DFT results

Formula	Space group	Case	Method	Remark	Volume [Å³/atom]	experiment
Mg4SnTe5	Immm	-	HSE06	-	27.4	-
CoPt2NiSi2	R3m, #160	under biaxial strain of +1.5% in the (0001) plane	PBEsol	-	13.5	-
zinc hexafluorotitanate	C2/m, #12	-	PET-MAD-S 1.6 (machine-learned potential)	-	13.5	-
Li2BaSe2	I4/mmm, #139	-	rSCAN	-	23.0	-
GaB3N3As	R3m, #160	-	HISS+SOC	-	9.0	-
Rb2PbSe2O8	R-3m, #166	-	MACE-MPA-0 (machine-learned potential)	-	17.6	-
Na2InYI6	R3	-	PET-OMAD-S (machine-learned potential)	-	39.8	-
LiFeF6	R-3	-	PBEsol	-	11.9	-
CaHOF	R3m, #160	under biaxial strain of +1.6% in the (0001) plane	HSE06	-	14.2	-
rock-salt titanium carbide	Fm-3m, #225	-	HISS	-	9.9	volume = 10.13 Å³/atom (diffraction)
stannite Cu2CdSiTe4	I-42m, #121	under biaxial strain of +1% in the (110) plane	r²SCAN+D3(BJ)-ATM	-	27.9	-
La2CdAl7	P4mm, #99	-	PBEsol	-	21.2	-
Ti4NiAl	I422, #97	-	r²SCAN+rVV10	-	15.7	-
In2SbS	P4/mmm, #123	-	TM	-	24.6	-
LuAlBr6	C2, #5	-	r²SCAN+D3(BJ)	-	30.1	-
boron monoselenide	P6_3mc, #186	-	optPBE-vdW	-	15.5	-
Ta2TiMoP4	P3m1, #156	-	r²SCAN+SOC	-	15.3	-
TiCoAgCu	P4mm, #99	6 GPa	r²SCAN+rVV10	-	13.1	-
BaCd2	P6/mmm, #191	-	MS-B86bl	doubtful: it relaxed to a cell whose proportions differ from the given one's by over 8%	34.4	-
Ga4C2SSe	I-4, #82	-	PET-OMAD-S (machine-learned potential)	-	16.2	-
Cs2AuCdI	P4/nmm	at 6 GPa	PET-OMat-S (machine-learned potential)	-	33.5	-
Mg2PtAg	Fm-3m	-	WC	-	16.5	-
AuAlSe2	I-42d, #122	-	r²SCAN	-	24.2	-
NbCuCo4	F-43m, #216	-	HSEsol	-	12.2	-